Calculated properties

r2SCAN+rVV10 run on rhombohedral RbCaCl3 (R-3c) finished: magnetic moment = 0.00 μB/atom
r²SCAN run on hexagonal Ba2RhNbO6 (P-6m2) finished: mass that the first step gives off as O2 = 4.2 %
GGA-PBE run on rhombohedral ZnTe (R3c) finished: volume = 35.9 Å³/atom [experiment: ZnTe (F-43m): volume = 28.22 Å³/atom (diffraction)]
r2SCAN+rVV10 run on Ba2NCl (R-3m) finished: density = 4.93 g/cm³, energy above competing phases = -54 meV/atom, cohesive energy = 4.30 eV/atom
GGA-PBE run on monoclinic Sc3IrC4 (C2/m) finished: magnetic moment = 0.00 μB/atom
r2SCAN+rVV10 run on tetragonal RuOF3 (P4_2/mnm) finished: calculated band gap = 1.10 eV
GGA-PBE run on LiLuPtGe (F-43m) finished: density = 11.08 g/cm³, energy above competing phases = 45 meV/atom, cohesive energy = 4.59 eV/atom, states at Fermi level = 0.01 per eV per atom
HSE run on tetragonal Ra2AcTaO6 (I4/m) finished: calculated least direct gap = 5.15 eV
r²SCAN run on orthorhombic LaGaO3 (Cmcm) finished: formation energy = -2.78 eV/atom
r2SCANh run on cubic Zn4Al6S13 (I-43m) finished: calculated least direct gap = 3.34 eV, density = 2.65 g/cm³, energy above competing phases = 130 meV/atom
GGA-PBE run on orthorhombic CrB (Pnma) finished: shear modulus = 175 GPa, Young's modulus = 440 GPa
r²SCAN run on Mn4Ni4H (I4/mmm) finished: density = 7.44 g/cm³, energy above competing phases = 23 meV/atom, cohesive energy = 4.00 eV/atom, states at Fermi level = 0.34 per eV per atom
r2SCAN+U run on trigonal SrCo3O6 (P-31c) finished: largest atomic moment = 1.05 μB, magnetisation = 0.00 T, lead of parallel spins over the best other order = -3 meV per magnetic atom
r²SCAN run on hexagonal LiZnAs (P6_3mc) finished: calculated least direct gap = 1.13 eV [experiment: LiZnAs (F-43m): band gap = 1.51 eV]
r2SCAN+D4 run on rhombohedral P4S6Br6 (R3) finished: formation energy = -0.29 eV/atom
r2SCAN+U+rVV10 run on rhombohedral MnSnF6 (R-3) finished: largest atomic moment = 4.27 μB, magnetisation = 0.00 T, lead of parallel spins over the best other order = -2 meV per magnetic atom
r2SCAN+U (U by linear response) run on orthorhombic FeAlBO4 (Pnma), element: Fe finished: band gap by r2SCAN+U, with its own U and no V = 5.51 eV
r²SCAN run on CsRb2LuTa2O8 (P-3m1) finished: density = 6.03 g/cm³, energy above competing phases = 17 meV/atom, cohesive energy = 6.10 eV/atom
r2SCAN+U run on tetragonal CsBa2Cr2F11 (I4/mmm) finished: calculated band gap = 4.11 eV
r2SCAN+rVV10 run on monoclinic EuGdAgS3 (C2/m) finished: formation energy = -1.83 eV/atom
HSE run on PbNiO3 (R3c) finished: magnetic moment = 0.00 μB/atom
HSEsol run on chalcopyrite CuGaTe2 (I-42d) finished: magnetic moment = 0.00 μB/atom
r2SCAN+rVV10 run on orthorhombic SrV2O6 (Cmce), spin-unpolarized finished: shear modulus = 17.3 GPa, Young's modulus = 40.9 GPa
GGA-PBEsol run on cubic MnCoNiGe (F-43m) finished: volume = 11.5 Å³/atom